Calculated properties

| crystal | symmetry | experimental value | method | atomic volume [A^3/atom] |
|---|---|---|---|---|
| Cs4PuCl6 | Cmce | - | r2SCAN+U | 38.6 |
| Cs2RbMgBr5 | Immm | - | r2SCAN+rVV10 | 37.8 |
| ScZrFeIr | F-43m | - | r2SCAN | 16.6 |
| Ba2Zn5In3 | P-4m2 | - | r2SCAN | 24.8 |
| Cs2AgCdF6 | I4/mmm | - | r2SCAN | 18.1 |
| NbInSb | Fddd | - | r2SCAN | 22.5 |
| Sr2Cu4InGe3 | P-4m2 | - | r2SCAN | 19.2 |
| CH2CoO3 | R-3 | volume = 10.97 Å³/atom (295 K, diffraction) | r2SCAN+U+rVV10 | 10.6 |
| Mg2In3Sn | Fmmm | - | r2SCAN | 24.4 |
| Zr2Cu3Al | P63/mmc | - | r2SCAN | 15.7 |
| Ba2PdAu4Ge3 | P-4m2 | - | r2SCAN | 22.7 |
| ScHfZnGa | F-43m | - | r2SCAN | 18.0 |
| BaCa2Au | Immm | - | r2SCAN | 37.2 |
| Nb4MoFe | P4/mmm | - | r2SCAN | 16.5 |
| Ni9S10 | P-1 | - | r2SCAN | 14.3 |
| La2Rh2Ga | Immm | - | r2SCAN | 22.1 |
| CuMg2Nb2O8 | C2/c | - | r2SCAN | 11.1 |
| ZrTiCN | R3m | - | r2SCAN | 11.2 |
| Cs2SrPu3O12 | R-3m | - | r2SCAN | 18.3 |
| SrPdTl2 | Cmcm | volume = 25.20 Å³/atom (273 K, diffraction) | r2SCAN | 25.8 |
| scheelite-type NaNdMo2O8 | - | - | r2SCAN | 13.4 |
| ScZn2Al2 | I4/mmm | - | r2SCAN | 17.0 |
| Ba3Pd2Zn3 | Cmcm | - | r2SCAN | 27.6 |
| Y2PdAu3 | Pmm2 | - | r2SCAN | 21.6 |